Simulation summary

Compound & Space group & Case & Functional & Remark & Result & experiment \\
\hline
orthorhombic Cu4BaAs2 & Cmmm & (100) biaxial strain, ε = +2.4% & HSE06 & - & average volume per atom 19.6 Å3/atom & unstrained Cu4BaAs2 (R-3m): volume 18.09 Å³/atom (diffraction) \\
hexagonal BeRbSb & P-6m2 & - & GGA-PBEsol & - & elastic tensor component C13 6.83 GPa; elastic tensor component C33 50.44 GPa; elastic tensor component C44 14.03 GPa; ν_VRH 0.211; longitudinal sound velocity vl (polycrystalline) 3.911 km s⁻¹; vt (polycrystal) 2.366 km s⁻¹ & - \\
cubic GaRh2Mn & Fm-3m & -0.75% [001] uniaxial strain & PBEsol+DMFT & - & largest screened d-shell local moment in the paramagnetic phase 3.886 μB; instantaneous d-shell moment (maximum over sites) 4.005 μB & - \\
orthorhombic TaH & Cccm & - & r²SCAN & - & near-Fermi-level density of states (DOS, window half-width ≈ 0.2 eV) 0.216 states/eV per atom; ⟨vF⟩ 6.935 10⁵ m/s; direction-averaged ωp 5.884 eV; orientation-averaged ρλ product 12.21 10⁻¹⁶ Ω m² & - \\
orthorhombic PbHf2GeO8 & Cmm2 & - & PET-OMat-S (machine-learned potential) & without LO-TO splitting & ω_max(Γ) 743 cm^-1 & - \\
Ga4AlAs4N & P1 & - & PET-OMat-S+D3(BJ) (machine-learned potential) & - & bulk modulus K 81 GPa & - \\
trigonal Ga5Sb3N6As2 & P3m1 & - & MACE-MPA-0 (machine-learned potential) & - & formation energy per atom 0.03 eV atom⁻¹ & - \\
B2NSb & R3m & - & GGA-PBEsol & - & lowest optical phonon frequency at Γ (imaginary shown as negative) -192.9 cm^-1 & - \\
tetragonal CdZnHfSc & P4mm & - & HSE06 & doubtful: it includes the strain energy of another functional's geometry & formation energy per atom -0.20 eV atom⁻¹ & - \\
orthorhombic Pt3Ag & Pmmm & - & r²SCAN & - & crystal density 18.35 g/cm3; average nearest-neighbor distance ⟨dNN⟩ 2.739 Å; lattice parameter a 2.775 Å; b lattice parameter 4.061 Å; c 5.567 Å; mean distance d_avg of the 12 nearest atoms from the Ag site 2.824 Å & - \\
Zr3S5Se & Cm & on the lattice of Sn3S5Se & r2SCAN+rVV10 & - & theoretical minimum vertical band gap 1.205 eV & - \\
trigonal Ir2HfSc2 & P-3m1 & +1.5% [11-20] uniaxial strain & HSE12s & - & near-Fermi-level density of states (DOS, window half-width ≈ 0.2 eV) 0.550 states/eV per atom; elastic strain energy 1.887 meV/atom; σ_uniaxial (tensile > 0) 1.954 GPa & - \\